How well do first-principles methods describe C10H6N4O4 (P21/c)?

Volume
- calculated, r2SCAN+rVV10: 10.13 Å³/atom
- experiment: 10.96 Å³/atom (295 K, diffraction)